crystal & space group & case & method & remark & result & experimental value \\
\hline
CuAu-ordered Ga$_{2}$PAs & No. 115 & - & PBEsol & - & lattice constant a 3.921 Å; lattice constant c 5.550 Å & - \\
TiOHCl & No. 25 & tellurium dopant on a chlorine site, with 12.5% tellurium & PBEsol & - & lattice constant a 3.046 Å; lattice constant b 2.992 Å; lattice constant c 5.429 Å; mean distance from the doped site to its 4 nearest neighbours 2.503 Å; change in volume per atom 2.862 % & - \\
Mg2ZnO3 & P3m1 & Al substituting for Mg (site 3 of 4), 8.33% Al & r2SCAN & - & lattice constant a 3.280 Å; lattice constant c 15.19 Å; mean distance from the doped site to its 4 nearest neighbours 1.805 Å; change in volume per atom -0.045 % & - \\
bunsenite (nickel(II) oxide) & - & copper dopant on a nickel site, with 6.25% copper & PBE & not the ground state & lattice constant a 4.213 Å; mean distance from the doped site to its 6 nearest neighbours 2.177 Å; change in volume per atom 0.017 % & - \\
Ni$_{2}$AlAs & No. 31 & zinc dopant on an aluminum site, -0.8% biaxial strain in the (001) plane (indexed on the ordered cell), 25% Zn doping & PBE & - & lattice constant a 3.483 Å; lattice constant b 5.350 Å; lattice constant c 5.804 Å; mean distance from the doped site to its 8 nearest neighbours 2.568 Å; change in volume per atom 0.320 % & - \\
AuIn$_{2}$ & No. 225 & - & PBEsol & - & lattice constant a 6.523 Å & a = 6.502 Å (fluorite) \\
NbSnS$_{2}$Se$_{2}$ & No. 6 & - & PBE+D3(BJ) & - & lattice constant a 5.793 Å; lattice constant b 3.594 Å; lattice constant c 6.636 Å; density 5.213 g/cm³; mean distance to the nearest neighbour 2.530 Å; β of the conventional cell 91.20 ° & - \\
jacutingaite Pt$_{2}$HgSe$_{3}$ & - & - & LDA & - & lattice constant a 7.329 Å; lattice constant c 5.179 Å & a = 7.348, c = 5.295 Å (jacutingaite, powder X-ray diffraction) \\
In$_{4}$GaAlSb$_{6}$ & No. 6 & magnesium dopant on an indium site (site 3 of 4), 1 of 8 replaced & r2SCAN & - & lattice constant a 7.868 Å; lattice constant b 4.515 Å; lattice constant c 11.13 Å; mean distance from the doped site to its 4 nearest neighbours 2.780 Å; change in volume per atom -0.464 % & - \\
A15 niobium-germanium & No. 223 & antimony dopant on a germanium site, with 25% antimony & PBEsol & - & lattice constant a 5.139 Å; mean distance from the doped site to its 12 nearest neighbours 2.926 Å; change in volume per atom 2.128 % & - \\
KHg$_{2}$ & No. 74 & - & r2SCAN & - & lattice constant a 5.216 Å; lattice constant b 7.938 Å; lattice constant c 9.200 Å; density 7.678 g/cm³; mean distance to the nearest neighbour 3.236 Å; shortest distance between two atoms 3.063 Å & a = 5.16, b = 8.1, c = 8.77 Å (diffraction, on the paper's own axes), density 7.95 g/cm³ (α, KHg2 type, orthorhombic) \\
GaAlAsSb & P3m1 & - & PBE & - & lattice constant a 4.211 Å; lattice constant c 6.951 Å & - \\